Calculated properties

r2SCAN meta-GGA gives ScBeB in P63/mmc a volume of 11.7 Å³ per atom.

r2SCAN meta-GGA gives LuPd3B in Pm-3m a volume of 15.4 Å³ per atom. Measurements on LuPd3B (Pm-3m) find a volume of 13.68 Å³/atom (diffraction).

r2SCAN+rVV10 gives TaIrSn in F-43m a volume of 19.6 Å³ per atom.

r2SCAN+rVV10 predicts that Fr2MgH4 in C2/m has a volume of 24.0 Å³ per atom.

HSE06 hybrid DFT predicts that Li3(CN2)(OCN) in P3m1 has a volume of 11.6 Å³ per atom.

optB86b-vdW predicts that Nb3WS8 in R3m has a volume of 18.9 Å³ per atom.

r2SCAN meta-GGA gives beta-zirconium monosilicide a volume of 17.6 Å³ per atom. As measured, it has a volume of 17.49 Å³/atom (diffraction).

r2SCAN+rVV10 gives Cs2K8U5O20 in C2/m a volume of 18.0 Å³ per atom.

r2SCAN meta-GGA gives Th2Ag2TlPb in P3m1 a volume of 25.9 Å³ per atom.

r2SCAN meta-GGA predicts that Nb2Be2Al in Fdd2 has a volume of 13.5 Å³ per atom.

r2SCAN meta-GGA gives K2(IO3)(NO3) in R3 a volume of 17.9 Å³ per atom.

r2SCAN meta-GGA gives ordered Ta0.5Nb0.5C in R-3m a volume of 11.2 Å³ per atom.

HSE06 hybrid DFT gives CaSn(BO3)2 in R-3 a volume of 11.1 Å³ per atom. In experiments on it, the volume is 10.96 Å³/atom (diffraction).

DFT (PBEsol) predicts that KBa2Si2Cl in Cmmm has a volume of 32.0 Å³ per atom.

r2SCAN meta-GGA gives La3Te4Br in Pnma a volume of 34.8 Å³ per atom.

r2SCAN meta-GGA gives CsKCl2F2 in P4/mmm (no spin) a volume of 25.9 Å³ per atom.

r2SCAN+rVV10 gives SrTl2Al2 in I4/mmm a volume of 26.1 Å³ per atom.

r2SCAN meta-GGA gives K16Si7O12 in P-43n a volume of 19.6 Å³ per atom.

r2SCAN+rVV10 predicts that selenium dibromide in Pbcn has a volume of 29.4 Å³ per atom.

r2SCAN+rVV10 gives PtWO4 in Cmm2 a volume of 13.9 Å³ per atom.

r2SCAN meta-GGA gives Co3RhP8 in P1 a volume of 13.5 Å³ per atom.

r2SCAN+rVV10 predicts that CuSe2Br in P21/c has a volume of 25.0 Å³ per atom.

r2SCAN+rVV10 predicts that RbK2PdF5 in Pnma has a volume of 18.8 Å³ per atom.

r2SCAN+rVV10 gives K3WO3F3 in R3 a volume of 16.7 Å³ per atom.

r2SCAN meta-GGA gives Pt3HgTl2 in P6/mmm a volume of 21.6 Å³ per atom.

r2SCAN meta-GGA predicts that neodymium oxytungstate in P212121 has a volume of 14.2 Å³ per atom. As measured, Nd2WO6 (C2/c) has a volume of 13.86 Å³/atom (diffraction).

r2SCAN+rVV10 predicts that Hg3SO4 in C2 has a volume of 17.4 Å³ per atom.

r2SCAN meta-GGA gives Re2Pt in Cmcm a volume of 14.7 Å³ per atom.

r2SCAN meta-GGA predicts that LiZnGe in F-43m has a volume of 17.2 Å³ per atom. When LiZnGe (P-6m2) is measured, the volume is 16.49 Å³/atom (diffraction).

r2SCAN meta-GGA predicts that YbHg3 in P63/mmc has a volume of 23.9 Å³ per atom.

r2SCAN meta-GGA gives K2Pb2O3 in I213 a volume of 21.5 Å³ per atom. When it is measured, the volume is 21.31 Å³/atom (diffraction).

HSE06 hybrid DFT gives KGaSbH in Pmn21 a volume of 25.9 Å³ per atom.